crystal, space group, theory, remark, computed band gap [eV], observed
ZnIn2SnAs4, I-42m, HSE06+D3, -, 0.72, -
Cu2 Ge1 O3, Cc, B3LYP, -, 2.01, -
Cs1 Nd1 O2, P63/mmc, HSE06, 4f levels left out, 4.25, -
CsTbW2O8, C2/c, HSE06, 4f levels left out, 4.97, -
Rb2SiS3, C2/m, r²SCAN, -, 3.27, -
reidite (ZrSiO4), -, PBE0, -, 6.81, "ZrSiO4 (body-centred tetragonal, I41/amd): band gap = 6.5 eV (approximate experimental value)"
Co6 O19 Ra7, C2/m, HSE06, -, 1.97, -
B1 S1 Ta2, P63/mmc, GGA-PBEsol, -, 0.00, -
FeTi2O5, C2/c, HSE06, -, 1.77, -
defect chalcopyrite CdGa2Se4, -, G0W0 with spin-orbit coupling, -, 2.67, band gap = 2.43 eV
Cs1 Ge1 I1 O6, P312, evGW0, -, 6.15, -
Na4WO5, P-1, an optimally tuned hybrid with spin-orbit coupling, -, 6.10, -